According to r²SCAN ΔSCF on r²SCAN+rVV10 geometries, a C atom (bonded to 3 H and Si; one of 3 alike) of intact adsorbed SiMe3Cl on hydroxylated monoclinic HfO2(-111), with 2.3 terminal OH and 2.3 bridging OH per nm² (coverage 0.76 per nm²) (remark: not checked against measurements; at best metastable, as a reacted form is lower) has a C 1s core-level shift with respect to C bound to 3 H and Si in gaseous trimethylchlorosilane of -0.62 eV, an initial-state part of the C 1s shift (relative to C bonded to 3 H and Si in gaseous SiMe3Cl) of 0.63 eV and a final-state (screening) part of the C 1s shift (relative to C bonded to 3 H and Si in gaseous SiMe3Cl) of -1.25 eV. At the r²SCAN+rVV10 level, Hf(OMe)4 adsorbed on bare α-MoO3(010) (associative (non-dissociative) adsorption at 0.77 nm⁻²) shows a length of the shortest adsorbate-to-surface Hf-O bond of 2.42 angstrom, a largest change in hafnium-oxygen bond length on adsorption of 0.072 angstrom and a largest change in carbon-oxygen bond length on adsorption of 0.027 angstrom. At the DFT (r2SCAN) level, an O atom (bonded to 3 In and 1 Zn; 3.82 Å from the defect) at an O vacancy (charge +2; the missing O was bonded to 3 In; nearest metals In at 2.2 Å, In at 2.2 Å, In at 2.7 Å, In at 3.4 Å and In at 3.6 Å) in amorphous In-Ga-Zn oxide (In:Ga:Zn = 3:1:1) (remark: not checked against measurements; a learned potential made the glass; includes a lasting rearrangement of the glass; without the cell's charged background, about 0.2 eV higher per unit of positive charge; with the core hole its sign may differ) shows a ΔE_B(O 1s, initial state) with respect to the pristine-film O average of 0.14 eV and an O 1s binding energy shift without final-state effects, relative to the same atom in the absence of the defect of 0.24 eV. According to DFT (r2SCAN), cubic Laves phase Al2Lu [Fd-3m, no. 227] (remark: not checked against measurements) has a Lu s contribution to the projected density of states at the Fermi level of 4 %, a Lu p contribution to the projected density of states at the Fermi level of 2 %, a Lu-d fraction of the projected DOS at the Fermi energy of 56 %, an Al s contribution to the projected density of states at the Fermi level of 3 %, an Al p contribution to the projected density of states at the Fermi level of 34 % and an Al-d fraction of the projected DOS at the Fermi energy of 1 %. At the r²SCAN molecular dynamics level, one impact of a neutral 36 eV Ar atom on (0001) plane of graphite (incident along the normal, on a line that passes 0.70 Å from C at the top and 0.72 Å from C at the top, slab at 0 K) (remark: one trajectory, not a mean) shows a final kinetic energy of the remaining atoms after 265 fs of 13.41 eV, a ΔPE at the last time step (265 fs) of 10.03 eV and a heat carried away to the surrounding material via damping during the entire 265 fs simulation of 8.97 eV. At the HSE06 on r²SCAN geometries level, an O atom (bonded to 3 In; 3.22 Å from the defect) at interstitial H (charge +1; as a hydroxyl; nearest metals In at 2.8 Å, In at 2.8 Å, Ga at 2.8 Å, In at 2.9 Å and Ga at 2.9 Å) in amorphous InGaZnO4 of low density (4.75 g/cm³) (remark: such values missed their lab check; a learned potential made the glass) shows a ¹⁷O QCC (C_Q) of 6.13 MHz. At the scalar-relativistic LDA level, an isolated Cr⁰–Cu⁰ atom pair (lowest state found, referenced to the free atoms) (remark: not checked against measurements) shows a two-body interaction energy at 2 Å separation of -1.795 eV and a two-body interaction energy at 2.2 Å separation of -2.159 eV. At the PBEsol on r²SCAN+rVV10 geometries level, anatase-phase TiO2 in which zirconium replaces 4 of the titanium atoms in 8 formula units (one SQS supercell relaxed to zero stress, P21 symmetry, parent anatase axes, a ≤ b) (remark: not checked against measurements) shows a ⟨Z*_aa⟩ of O of -2.95 e, a mean Born charge of oxygen in the b direction of -2.95 e and a mean Born effective charge Z*_cc of O of -2.65 e. At the ωB97X-D3(BJ) level, gaseous MoSF4 (name: tetrafluorosulfidomolybdenum) shows a zero-point energy E_ZP of 0.317 eV, a min. harmonic vib. freq. of 124 1/cm and a maximum harmonic vibrational wavenumber of 726 1/cm. At the r²SCAN+rVV10 level, t-ZrO2:Sr (P42/nmc) with 3.12% Sr on the cation sublattice and 1.56% charge-compensating V_O on the O sublattice (film constrained in plane to the (001) net of the polar phase, biaxially strained by -1%, own lowest-energy orientation, alloy modeled by one Zr31SrO63 SQS) shows an effective coordination number of Sr of 6.8, an average bond length l_av of Sr of 2.430 angstrom, an effective coordination number of Zr of 6.6, an average bond length l_av of Zr of 2.145 angstrom, an effective coordination number of O of 3.3 and an average bond length l_av of O of 2.148 angstrom. According to DFT (r2SCAN), an ordered alloy with Ti substituting for 1 of 16 Si atoms in Si [Fd-3m, no. 227] (neutral Si15Ti supercell, space group F-43m, (111)[11-2] shear, all other stress components relaxed) (remark: the structure may change to another form before the highest stress) has a true shear stress at a shear strain of 21% of 6.17 GPa, a true shear stress at a shear strain of 21.4% of 6.10 GPa, a true shear stress at a shear strain of 21.8% of 6.11 GPa, a true shear stress at a shear strain of 22.5% of 6.19 GPa, a true shear stress at a shear strain of 23.5% of 6.20 GPa and a true shear stress at a shear strain of 24.5% of 6.21 GPa. According to DFT (r2SCAN), an In atom (bonded to 4 O and 1 H; to 5 O without the defect; 1.89 Å from the defect) at interstitial H (charge -1; as H on metal; nearest metals Zn at 1.8 Å, In at 1.9 Å, Ga at 2.9 Å, Zn at 3.1 Å and In at 3.1 Å) in amorphous InGaZnO_x (In/Ga/Zn molar ratio 3/2/1) (remark: not checked against measurements; a learned potential made the glass; usually not the lowest form at this charge; without the cell's charged background, about 0.2 eV higher per unit of positive charge; with the core hole its sign may differ) has a ΔE_B(In 1s, initial state) with respect to the pristine-film In average of 0.26 eV and an In 1s binding energy shift without final-state effects, relative to the same atom in the absence of the defect of -0.08 eV. According to harmonic transition-state theory on r²SCAN+rVV10//rev-vdW-DF2, the reaction CH2NH* → CH2* + NH* on Mo(111) (remark: the same calculation in rev-vdW-DF2 missed its lab check on barriers) has a decadic logarithm of the forward rate coefficient in s⁻¹ at 200 °C of 4.2, a decadic logarithm of the forward rate coefficient in s⁻¹ at 300 °C of 5.8, a decadic logarithm of the forward rate coefficient in s⁻¹ at 400 °C of 6.9, a log10 of the site-normalized backward rate constant in s⁻¹ at unit coverages, 300 °C of 0.2 and a log10 of the reactive sticking coefficient at 300 °C of 0.0. At the hybrid DFT (HSE06) level, N on O's site in amorphous In-Ga oxide (In:Ga = 2:1) (at an O site originally bonded to Ga at 1.85 Å, In at 2.07 Å, In at 2.11 Å) (remark: a learned potential made the glass; not checked against measurements, and a related check on crystals missed; a single hole may be bound too weakly; one site in one model; may include the glass's own relaxation) shows a (+/0) thermodynamic transition level below the conduction band edge of 1.17 eV, a (0/-) thermodynamic transition level below the conduction band edge of 0.53 eV, a (+/0) thermodynamic transition level above the valence band edge of 1.34 eV and a (0/-) thermodynamic transition level above the valence band edge of 1.99 eV. At the DFT (r2SCAN) level, N replacing O paired with N replacing O in bixbyite In2O3 (lowest-energy configuration for each charge state) (remark: the supercell may bias an open shell's anisotropy; not checked against measurements) shows a lowest principal elastic dipole moment at charge +2 and E_F = E_v (positive sign: defect expands the lattice) of 3.3 eV, an intermediate principal value of the elastic dipole tensor (positive = expansive) for charge state +2, Fermi level at the VBM of 7.9 eV and a P_1 in the +2 charge state for E_F = E_v (elastic dipole principal values ordered P_1 ≥ P_2 ≥ P_3, positive for dilatation of the crystal) of 13.3 eV. At the ωB97M-V//r²SCAN+rVV10 level, the reaction N-H* + SiMe3(NHSiMe3) → N-SiMe3* + SiMe3(NH2) (first ligand exchange) on β-Si3N4(0001), surface coverage 6.0 NH2 nm⁻² and 6.0 NH nm⁻² (lateral cell area of 1.50 nm²) (remark: not checked against measurements) shows an adsorption energy prior to reaction, negative for binding of -0.68 eV, a reaction energy after desorption of the gaseous product, relative to the separated reactants of -0.20 eV, an energy of reaction from isolated reactants to adsorbed products, before any product desorbs of -0.72 eV and a desorption energy of the gas-phase product of 0.52 eV. At the DFT (r2SCAN) level, C_Ga at the ISF on the (111) plane in GaSb [F-43m, no. 216] (q = +1) (remark: not checked against measurements) shows a dopant segregation energy at the site closest to the fault plane, taken from the side of the polar fault with the lower dopant energy, negative values meaning segregation is favored of 0.009 eV and a minimum segregation energy over sites near the planar fault, for the side of the polar fault on which the defect has the lower energy, negative if bound to the fault of -0.006 eV. According to DFT (r2SCAN), Sr replacing Ga in wurtzite GaN (spin magnetic moments of 1 and 0 μB in charge states 0 and -1, respectively) (remark: such energies were too low in their lab check) has an E_em^vert (e⁻ capture, initial q = 0) of 1.54 eV, an E_opt (vertical), electron photoionization to the conduction band from charge -1 of 2.27 eV, an E_em^vert (h⁺ capture, initial q = -1) of 0.09 eV and a vertical photoionization energy for hole emission from charge state 0 of 0.82 eV. According to HSE06 on r²SCAN+rVV10 geometries, sphalerite-type Ga0.75Sc0.25N with Y occupying 4.17% of the cation sublattice (fully relaxed, single Ga34Sc12Y2N48 SQS) (remark: this method missed its lab check) has a calculated E_gap (counting any defect levels) of 3.5 eV. At the PBE0-D3(BJ) level, gaseous Hf(NHMe)4 shows a dipole moment of 0.38 D, an ε_HOMO of -6.10 eV, a calculated frontier orbital energy gap of 5.79 eV, an E_ZPVE of 559.6 kJ mol⁻¹, a standard entropy S° at 298 K of 543 J/(mol K) and a harmonic wavenumber of the strongest infrared band of 2991 1/cm. At the B3LYP-D4/C-PCM level, the first intermediate in the aqueous cleavage of the Si-H bond of Si(SiH3)(OH)2-H (a cluster model of silicon) by OH⁻ (3 further explicit waters, etchant at 1 mol/L, associative path; at this point: adduct) shows a Si–H distance to the leaving group of 1.570 angstrom. According to harmonic transition-state theory on rev-vdW-DF2, the transfer of one chlorine atom from adsorbed Al(CH3CH(CH2)CH3)Cl2 to the Al/Rh-terminated RhAl(110) surface leaving adsorbed Al(CH3CH(CH2)CH3)Cl (remark: this method missed its lab check on barriers; no saddle was found on the path) has a decadic logarithm of the forward rate coefficient in s⁻¹ at 200 °C of 12.6, a decadic logarithm of the forward rate coefficient in s⁻¹ at 300 °C of 12.9, a decadic logarithm of the forward rate coefficient in s⁻¹ at 400 °C of 13.1, a log10 of the site-normalized backward rate constant in s⁻¹ at unit coverages, 300 °C of 12.4 and a log10 of the reactive sticking coefficient at 300 °C of 0.0. According to transition-state theory on ωB97M-V//r²SCAN+rVV10, the reaction Ru(tmm)(CO)3 → Ru(tmm)(CO)2* + CO (Ru(tmm)(CO)3 = tricarbonyl(trimethylenemethane)ruthenium) at a full inhibitor layer of butanal (bound by butanal + H* → C4H9O*; 3.0 per nm²), less one molecule per cell, on hydroxylated (-111) surface of monoclinic ZrO2, with 4.5 bridging OH groups per nm² (supercell area 1.33 nm², p_gas = 10 Pa) (remark: not checked against measurements; with estimated vibrations) has a lg(r_net / s⁻¹) per site, competing pathways excluded, T = 150 °C of -11.7, a lg(r_net / s⁻¹) per site, competing pathways excluded, T = 250 °C of -9.7 and a lg(r_net / s⁻¹) per site, competing pathways excluded, T = 350 °C of -8.4. When MgAg2Cd (Fm-3m) is measured, a = 6.639 Å (diffraction). At the DFT (r2SCAN) level, MgAg2Cd [Fm-3m] shows a unit-cell parameter a of 6.641 angstrom.